crystal & symmetry & system & theory & remark & result & experiment \\
\hline
LuZn$_3$Hf$_3$F$_{21}$ & #90 & - & PBE0 & - & theoretical minimum direct band gap 9.57 eV; ρ$_{calc}$ 4.65 g/cm^3; energy above the convex hull of competing phases 7 meV atom⁻¹ & - \\
FeTaO4 & I41md & temperature: 300 & Boltzmann equation in PET-OMat, on a structure that the potential relaxed and DFT didn't & - & off-diagonal fraction κ$_{OD}$/κ$_L$ at 300 K (phonon Boltzmann transport, MLFF) 7.26 %; four-phonon scattering fraction for heat-carrying phonons at 300 K (BTE, MLIP) 5.8 %; thermal-conductivity-weighted median phonon mean free path at 300 K from the BTE with a machine-learning interatomic potential 26.8 nm; lattice thermal conductivity κ$_a$ at 300 K (Boltzmann transport, ML potential) 6.43 W m⁻¹ K⁻¹; lattice contribution to the thermal conductivity along b at 300 K (Boltzmann transport, ML interatomic potential) 6.43 W m⁻¹ K⁻¹; lattice contribution to the c-axis thermal conductivity at 300 K from Boltzmann transport theory with a machine learning potential (MLP) 9.02 W m⁻¹ K⁻¹ & - \\
Ca3La4Si4S5 & R-3m & - & r2SCAN & - & shear modulus 40 GPa; Young's modulus 100 GPa & - \\
half-Heusler ZrRuTe & - & gap: HSE06, wavelength: 365, period: 100, width: 30, height: 150 & Meep, on r2SCAN with the gap of HSE06 & - & polarization extinction ratio (PER) of the wire grid at 365 nm 52.0 dB; transmission of the wire grid at 365 nm 53 % & - \\
NbGe$_2$ & #70 & (311) face & r2SCAN & - & E$_{vac}$ − E$_F$ 4.3 eV & - \\
ReRu$_2$GaGe$_4$ & #118 & - & r2SCAN, harmonic & - & r2SCAN-calculated lowest optical vibrational frequency at Γ (minus sign for imaginary modes) 16 cm-1; r2SCAN maximum zone-center phonon frequency without the nonanalytic correction 325 cm-1; min. cell-doubling phonon freq. (r2SCAN, imaginary as negative) 32 cm-1; largest imaginary phonon frequency (r2SCAN, given as negative, 0 if none) 0 cm-1; phonon cutoff frequency from r2SCAN 335 cm-1; r²SCAN mean phonon frequency 185 cm-1 & - \\
wurtsalt ZnZrN$_2$ & - & (11-20) face & r2SCAN & - & γ$_{surf}$ 1.6 J/m^2 & - \\
palladosilicide (Pd$_2$Si) & - & - & PBEsol & - & formation energy from the elements -0.8 eV per atom & formation enthalpy -240 kJ/mol (298 K) \\
GeB4Se4 & I-4 & - & r2SCAN+rVV10 & - & shear modulus 84 GPa; Young's modulus 196 GPa & - \\
CuAlSi2As4 & I-4 & - & r2SCAN & - & net magnetization 0.0 μB/atom & - \\
Sr$_2$C$_3$ & #220 & (110) face & PBEsol & - & γ$_{surf}$ 0.7 J/m^2 & - \\
BaLaAlGeO$_6$ & #216 & (211) face, another termination & r2SCAN & may be polar & γ$_{surf}$ 2.1 J/m^2 & - \\
SnSiF$_6$ & #166 & - & G0W0 with the Bethe-Salpeter equation (from r2SCAN) & estimated for the indirect exciton, with the direct one at 7.65 eV & theoretical G0W0+BSE optical gap 7.36 eV & - \\
Sc$_6$CrS$_8$ & #139 & - & r2SCAN+rVV10 & - & V/N 18 Å³ per atom & - \\
NdOs$_3$IrSb$_{12}$ & #148 & - & r2SCAN & - & formation energy from the elements -0.3 eV per atom & - \\
hexagonal MoTe$_2$ & - & temperature: 300 & r2SCAN+rVV10 & - & lattice contribution to the c-axis thermal conductivity at 300 K from Boltzmann transport theory at the r2SCAN level 2.31 W m⁻¹ K⁻¹ & thermal conductivity 2.5 W/(m K) (single crystal, along c, 300 K, TDTR) \\